CsPt<sub>2</sub>Zn<sub>2</sub> intermetallic (#139) was studied in r2SCAN+rVV10, where its energy of formation equals -0.17 eV per atom. Within VASP (PBEsol), ZnSe containing 10^16.89 Li atoms/cm³, grown at 1000 °C and anion richness 0.31 (0 = anion-poor, 1 = anion-rich) is found to have a log10 of the holes per cm³ of 16.75, an acceptor level of 0.0820 eV, a log10 of the solubility per cm³ of 20.82 and a supersaturation of -0.954 eV. Within GW (G0W0@r2SCAN), cubic F<sub>3</sub>Sc is found to have a calculated band gap of 11.70 eV. strontium aluminum sulfide (SrAl<sub>2</sub>S<sub>4</sub>) (#14) was studied in r²SCAN, where its volume equals 25.6 Å³ per atom. Experimentally, Cl6K2Pd (Fm-3m) has a formation enthalpy of -1187 kJ/mol (single crystal, 298 K). Within HSE06+D3, antifluorite Cl<sub>6</sub>K<sub>2</sub>Pd is found to have an energy of formation of -1.37 eV per atom. Si:B (N_B = 10^20.25 cm⁻³, T<sub>growth</sub> = 700 °C) was studied in VASP (PBEsol with hybrid band edges), where its log10 of the holes per cm³ equals 20.25, its acceptor level equals 0.0274 eV and its supersaturation equals 0.600 eV. Within our DFT code (PBEsol), SiO2: α-quartz with 3 Ge and 1 O added, and 3 Si removed, in charge state −2, structure 19a4a7 is found to have an energy from the start of -0.95 eV. rubidium barium hydride (RbBaH<sub>3</sub>) (#148) was studied in r2SCAN+U ΔSCF, scaled to measurement, where its estimated energy of Eu²⁺'s lowest 4f-5d absorption equals 2.02 eV. Experiment gives Ga0.5Al1.5O3 (alloy, R-3c) a band gap of 7.88 eV (film, XPS energy-loss onset). Within r²SCAN, ordered Ga<sub>0.5</sub>Al<sub>1.5</sub>O<sub>3</sub> (#8) is found to have a calculated band gap of 4.55 eV. AlISbZn (#164) was studied in r2SCAN+D4, where its energy of formation equals -0.27 eV per atom. Within r2SCAN+rVV10, thallium cadmium chloride (Tl<sub>2</sub>CdCl<sub>4</sub>) (#64) is found to have an energy of formation of -1.29 eV per atom. the Ge-segregated Σ11 (113) Pd GB was studied in GGA-PBE, where its boundary energy equals 0.227 J/m², its segregation energy equals -0.204 eV per solute, its segregation energy of the least bound solute equals -0.204 eV and its boundary expansion equals 0.516 Å.